crystal; space group; case; theory; cell volume per atom [Å³ per atom]; measured
dhcp Pd; -; -; GFN1-xTB (tight binding); 15.9; Pd (Fm-3m): volume = 14.71 Å³/atom (diffraction)
Nb2 V1; Cmmm, orthorhombic; -; HSE06 hybrid DFT; 16.3; -
Al1 In1 Se2 Te1; Cm, monoclinic; (001)-plane biaxial strain: +1.6%; rVV10; 27.8; -
Ga1 In3 Sb4; Pmm2, orthorhombic; -; GGA-PBEsol; 33.1; -
CsCuSe; Cmcm; -2.4% uniaxial strain along [100]; HSE06 hybrid DFT; 37.3; -
Au2 Cd1 S3 Se1 Sn1; Cm, monoclinic; -; PET-MAD-S 1.6 (machine-learned potential); 24.8; -
Br3 Cl1 S4 Ti2; P1, triclinic; -; HSE06+D3(BJ); 22.2; -
BSF; P21/m; -; rev-vdW-DF2; 14.8; -
Ga1 Ir1 Mg1 Ti1; F-43m, cubic; uniaxially strained by +1% along [111]; SevenNet-l3i5 (machine-learned potential); 15.1; -
Nb1 S2 Se2 Sn1; P-3m1, trigonal; -; DFT-LDA; 21.0; -
GeSi7; P-4m2; -4.5% uniaxial strain along [001]; GFN1-xTB (tight binding); 21.9; -
TaSi2C3; P3m1; -; GGA-PBEsol; 11.6; -